{"formula": "Mg-Sc-Pt-Au compound MgScPtAu", "sg": "No. 216", "xc": "optPBE-vdW", "E_form [eV/atom]": -0.94}
{"formula": "Ca-Ga-Sn compound Ca2GaSn", "sg": "No. 38", "xc": "GGA-PBEsol", "E_form [eV/atom]": -0.62}
{"formula": "Nb2W2MoC5", "sg": "P3m1", "xc": "PET-OMat-S (machine-learned potential)", "E_form [eV/atom]": -0.18}
{"formula": "InGa4N2As3", "sg": "No. 160", "xc": "LDA", "remark": "doubtful: it includes the strain energy of another functional's geometry", "E_form [eV/atom]": -0.14}
{"formula": "Ti-Au-Zn-Al compound TiAuZnAl", "sg": "No. 47", "xc": "r²SCAN", "E_form [eV/atom]": -0.41}
{"formula": "HgSnSeTe", "sg": "P3m1", "xc": "MS-PBEl", "remark": "doubtful: it includes the strain energy of another functional's geometry", "E_form [eV/atom]": -0.12}
{"formula": "strontium gallium nitride (SrGaN)", "sg": "No. 129", "xc": "LDA", "E_form [eV/atom]": -0.76}
{"formula": "Ti-Ta-Pd compound Ti2TaPd", "sg": "No. 123", "xc": "LAK", "E_form [eV/atom]": -0.26}
{"formula": "KHIBr", "sg": "P63mc", "xc": "r²SCAN", "E_form [eV/atom]": -1.07}
{"formula": "barium lanthanum tantalum oxide (Ba2LaTaO6)", "sg": "No. 148", "xc": "GGA-PBEsol", "E_form [eV/atom]": -3.17}
{"formula": "t-zirconium oxide", "xc": "r2SCAN+rVV10", "remark": "doubtful: it includes the strain energy of another functional's geometry", "E_form [eV/atom]": -3.84, "experimental value": "ZrO2 (phase not stated): formation enthalpy -1095 kJ/mol (298 K)"}
{"formula": "barium carbonate", "sg": "No. 44", "xc": "WC", "E_form [eV/atom]": -2.27, "experimental value": "BaCO3 (witherite, Pnma): formation enthalpy -1216.3 kJ/mol, or -2.5212 eV/atom (298 K)"}
{"formula": "YGaN2", "sg": "P-4m2", "xc": "LDA", "E_form [eV/atom]": -1.09}
{"formula": "Co-Ga compound CoGa2", "sg": "No. 123", "xc": "HSE06", "remark": "doubtful: it includes the strain energy of another functional's geometry", "E_form [eV/atom]": -0.10}
{"formula": "germanium monotelluride", "sg": "No. 63", "xc": "LAK", "remark": "doubtful: it includes the strain energy of another functional's geometry", "E_form [eV/atom]": 0.00, "experimental value": "GeTe (R3m): formation enthalpy -49.6 kJ/mol (at 298 K)"}
{"formula": "sodium lithium antimonide (Na2LiSb)", "sg": "No. 194", "xc": "vdW-DF-cx", "E_form [eV/atom]": -0.52}
{"formula": "Cs4BeAs2", "sg": "R-3m", "xc": "GAM", "remark": "doubtful: it includes the strain energy of another functional's geometry", "E_form [eV/atom]": -0.11}
{"formula": "Hg2Cd4SeTe5", "sg": "P3m1", "xc": "r²SCAN", "E_form [eV/atom]": -0.44}
{"formula": "silver thallium bismuth oxide (Ag3Tl2BiO6)", "sg": "No. 12", "xc": "r²SCAN", "E_form [eV/atom]": -0.65}
{"formula": "SrGa2Se2Te2", "sg": "Cccm", "xc": "PBEsol+D3", "remark": "doubtful: it includes the strain energy of another functional's geometry", "E_form [eV/atom]": -0.87}
{"formula": "Ga2Sb2Te5Se", "sg": "Cm", "xc": "r2SCAN+D4+SOC", "remark": "doubtful: it includes the strain energy of another functional's geometry", "E_form [eV/atom]": -0.25}
{"formula": "SrPdZn2", "sg": "R3m", "xc": "GGA-PBEsol", "E_form [eV/atom]": -0.43}
{"formula": "calcium titanium oxide (Ca3Ti2O7)", "sg": "No. 139", "xc": "r²SCAN", "E_form [eV/atom]": -3.37, "experimental value": "Ca3Ti2O7 (Cmc21): formation enthalpy -3950.5 kJ/mol (298 K)"}
{"formula": "Hf-Rh compound Hf2Rh", "sg": "No. 140", "xc": "vdW-DF3-opt1", "remark": "doubtful: it includes the strain energy of another functional's geometry", "E_form [eV/atom]": -0.58, "experimental value": "Hf2Rh (Fd-3m): formation enthalpy -0.693 eV per atom (give or take 0.016)"}
{"formula": "strontium iridium gallium nitride (Sr2IrGaN)", "sg": "No. 123", "xc": "HSE06", "remark": "doubtful: it includes the strain energy of another functional's geometry", "E_form [eV/atom]": -0.43}
{"formula": "ordered Ba0.5Ca0.5ZnGe", "sg": "No. 44", "xc": "r2SCAN+rVV10", "E_form [eV/atom]": -0.58}
{"formula": "silver zirconium chloride (Ag2ZrCl6)", "sg": "No. 148", "xc": "rVV10", "E_form [eV/atom]": -1.40}
{"formula": "HfInSeS", "sg": "No. 160", "xc": "vdW-DF", "remark": "doubtful: it includes the strain energy of another functional's geometry", "E_form [eV/atom]": -1.17}
{"formula": "barium magnesium oxide (BaMgO2)", "sg": "No. 129", "xc": "HSE06", "E_form [eV/atom]": -2.69}
{"formula": "chalcopyrite CdSiAs2", "sg": "I-42d", "xc": "HSE06", "remark": "doubtful: it includes the strain energy of another functional's geometry", "E_form [eV/atom]": -0.21, "experimental value": "formation enthalpy -74.5 kJ/mol"}
{"formula": "rubidium tin antimonide (RbSnSb)", "sg": "No. 160", "xc": "WC", "E_form [eV/atom]": -0.39}
{"formula": "cadmium germanium diarsenide", "sg": "No. 115", "xc": "LDA", "E_form [eV/atom]": 0.01, "experimental value": "CdGeAs2 (I-42d): formation enthalpy -64.8 kJ/mol"}